According to HSE06@PBE, a 2D slab of SnI2 has a theoretical smallest direct gap of 3.035 eV.
According to GFN1-xTB (tight binding), hexagonal GeC (P63/mmc) (remark: doubtful: it relaxed to a cell whose proportions differ from the given one's by over 8%) has a theoretical smallest direct gap of 1.654 eV.
At the PBE0@PBE level, rhombohedral NaLiBi2F12 (R-3m) shows a theoretical smallest direct gap of 5.449 eV.
According to PBE, Zn2SnO4 (Pbam) (+1% biaxial strain in the (001) plane, other dimensions held) has a theoretical smallest direct gap of 1.019 eV.
In experiments on unstrained CdS (zincblende, F-43m), the band gap is 2.53 eV (0 K, direct). According to B3PW91, zinc-blende CdS (F-43m) (-1.5% biaxial strain in the (110) plane) has a theoretical smallest direct gap of 2.319 eV.
According to B3LYP, tetragonal NaCuCl2 (P4/mmm) has a theoretical smallest direct gap of 3.789 eV.
At the PW91 level, trigonal Ga3Al5As8 (P3m1) (12% unlike-species pairs, P3m1 ordering) shows a theoretical smallest direct gap of 1.044 eV.
At the LDA level, BaSrZr2O6 (Fm-3m) shows a theoretical smallest direct gap of 3.247 eV.
At the HSE06@PBE level, ZrSi2N4 (Pm) shows a theoretical smallest direct gap of 3.392 eV.
According to HSE06@PBE, alpha-Li2O has a theoretical smallest direct gap of 7.097 eV.
When MgZnO2 (alloy, P63mc) is measured, the band gap is 4.5 eV (film). At the LDA+U level, MgZnO2 (P3m1) shows a theoretical smallest direct gap of 2.250 eV.
At the LAK level, trigonal TiSnSi2O8 (P3) (at 4 gigapascals) shows a theoretical smallest direct gap of 4.262 eV.